First-principles data

Calculations on rhombohedral ordered In0.4Al0.6As (space group R3m, rhombohedral) with DFT (r2SCAN) yield a conduction-band effective mass of 0.09 m_0. With hybrid DFT (HSE06), we obtain for monoclinic Cd2Si2PAs3 (space group C2, monoclinic) an a of 12.26 Å, a b-axis length of 5.881 Å, a lattice constant c of 5.842 Å, a mass density of 4.789 g/cm3, an average nearest-neighbor distance of 2.379 Å and an interaxial angle β in the conventional cell of 117.9 deg. With hybrid DFT (HSE06), we obtain for wurtzite Si0.5Ge0.5 (space group P6_3mc, hexagonal) an a of 3.909 Å, a lattice constant c of 6.457 Å, a mass density of 3.914 g/cm3, an average nearest-neighbor distance of 2.399 Å and a mean interatomic distance between germanium and its 4 nearest neighbouring atoms of 2.403 Å. Calculations on InAl4P4Sb (space group R3m) with optB88-vdW (remark: doubtful: it includes the strain energy of another functional's geometry) yield a ΔEf of -0.50 eV/atom. With DFT (LDA), we obtain for tetragonal RuSn2 (space group I4/mcm, tetragonal) (+2% (110) biaxial strain) an atomic volume of 19.4 Å^3/atom. In experiments on unstrained RuSn2 (I4/mcm), the volume is 19.37 Å³/atom (diffraction). Calculations on 2H-CuAlO2 (space group P6_3/mmc, hexagonal) with DFT (PBEsol) yield a lowest optical-branch frequency at the BZ center (negative for an imaginary mode) of 72.46 cm^-1, a mean phonon thermal conductivity κph at a temperature of 300 K of 59.46 W m-1 K-1, a lattice thermal conductivity perpendicular to the c axis at room temperature of 52.45 W m-1 K-1, a lattice thermal conductivity κL along c at room temperature of 73.48 W m-1 K-1 and a mean phonon thermal conductivity κph at room temperature, excluding phonon-isotope scattering of 60.27 W m-1 K-1. When CuAlO2 (delafossite, R-3m) is measured, the thermal conductivity is 3.5 W/(m K) (298 K) and the thermal conductivity is 3.5 W/(m K) (298 K, bulk material). With HISS, we obtain for orthorhombic ordered Sn0.25Ge0.125Si0.625 (space group Pmm2, orthorhombic) a calculated band gap of 0.80 eV. Calculations on monoclinic Cs2Rb2IBr3 (space group Cm, monoclinic) with DFT (PBEsol) yield an atomic volume of 45.1 Å^3/atom. Calculations on orthorhombic La2ZnIn (space group Pmm2, orthorhombic) with DFT (r2SCAN) yield an a of 3.922 Å, a b-axis length of 5.180 Å, a lattice constant c of 5.538 Å, a mass density of 6.760 g/cm3 and an average nearest-neighbor distance of 3.270 Å. With hybrid DFT (HSE06), we obtain for cubic MnFe3 (space group Pm-3m, cubic) an atomic volume of 13.6 Å^3/atom. With DFT (r2SCAN), we obtain for AlPdAu6 (space group I4/mmm) a D(E) averaged from about 0.2 eV below to about 0.2 eV above EF of 0.282 states/eV per atom. Calculations on Ru2AgCu3 (space group Amm2) (at 1.5 GPa) with PET-OMat-S (machine-learned potential) yield a lowest optical-branch frequency at the BZ center (negative for an imaginary mode) of 54.58 cm^-1.